At the r²SCAN+rVV10 level, CaOsO4 (I41/a, No. 88) (remark: doubtful) shows a conduction-band effective mass of 2.12 m_0.
Experiment gives ZnSnAs2 (I-42d) at ambient pressure a volume of 25.04 Å³/atom (diffraction). At the MACE-MPA-0 (machine-learned potential) level, chalcopyrite ZnSnAs2 (P = 2 GPa) shows a volume of 25.4 A^3/atom.